Calculated properties

## Zr2CrAg in P4/mmm
PBEsol results
computed band-gap energy: 0.00 eV

## ZnTiBr₆ in #148
rSCAN results
computed band-gap energy: 1.33 eV

## C₂₂H₁₅Cl₂O₆P in #1
HSE06+D3(BJ) results
computed band-gap energy: 4.55 eV

## Sr2FeIr4Ge3 in P-4m2, +1.5% uniaxial strain along [110], other dimensions held
PBEsol results
computed band-gap energy: 0.00 eV

## HfZrO4 in Cmmm, +0.75% shear strain between [100] and [001]
SCAN0 results
computed band-gap energy: 6.42 eV

## In₃GaSb₄ in #121
MS1 results
computed band-gap energy: 0.00 eV

## Al₃B₂Sb₃As₂ in #160
M05 results
remark: doubtful: the k-mesh, or the interpolation on it, may be too coarse
computed band-gap energy: 0.79 eV

## Y2CAt2 in P-3m1
rSCAN results
computed band-gap energy: 0.39 eV

## MgMnRu₂ in #166
MS-B86bl results
computed band-gap energy: 0.00 eV

## TiNb4Mo in F-43m, on the lattice of TiV4Mo
HSE06 results
computed band-gap energy: 0.00 eV

## AgTlBr2Cl2 in Cm
HSE06+D3 results
computed band-gap energy: 2.04 eV

## 3R-GaSe, ε_[11̄00] = +2.4%, uniaxial
HSE06+D3 results
computed band-gap energy: 1.64 eV
measured: unstrained GaSe (R3m): band gap = 2.0 eV

## Rb₃NbO₄ in #121, (100)-plane biaxial strain: +3%
HSE06 results
computed band-gap energy: 4.60 eV

## LaYTa₂O₈ in #5, (001)-plane biaxial strain: -1%
HSE06@PBE results
computed band-gap energy: 5.92 eV

## Pd₂AsTe₃ in #164
HISS results
computed band-gap energy: 0.00 eV

## ZnSnGePAs in #1, (001)-plane biaxial strain: +2%
revTPSS results
remark: doubtful: the gap is so narrow that the bands may be crossed or inverted
computed band-gap energy: 0.08 eV